According to rev-vdW-DF2, TiSn2Se6 (C2/m) has an atomic volume of 25 Å^3/atom. At the r2SCAN level, AuBi (P63/mmc) shows an atomic volume of 26 Å^3/atom. According to PBEsol, La2PtAs (Cmcm) has an atomic volume of 27 Å^3/atom. At the HISS level, Sc4SnSe3 (Cmmm) shows an atomic volume of 21 Å^3/atom. According to PET-OMat-S (machine-learned potential), PdGeSe (Pca21) has an atomic volume of 19 Å^3/atom. According to PBEsol, Na3TeF (Pm-3m) has an atomic volume of 20 Å^3/atom. At the r2SCAN level, strontium nitride hydride (Sr2NH) (P-3m1) shows an atomic volume of 20 Å^3/atom. According to PBEsol, InAlBP3 (Imm2) has an atomic volume of 19 Å^3/atom. According to PET-OMat-S (machine-learned potential), Mo2C (R-3m) has an atomic volume of 12 Å^3/atom. At the r2SCAN+D3(BJ)-ATM level, vacancy-ordered double perovskite rubidium hexabromopalladate shows an atomic volume of 31 Å^3/atom. In experiments on it, the volume is 27.94 Å³/atom (diffraction). At the PBEsol level, La2YNi2B2N3 (I4/mmm) shows an atomic volume of 13 Å^3/atom. According to GFN1-xTB (tight binding), Ag8Si (C2/m) has an atomic volume of 18 Å^3/atom.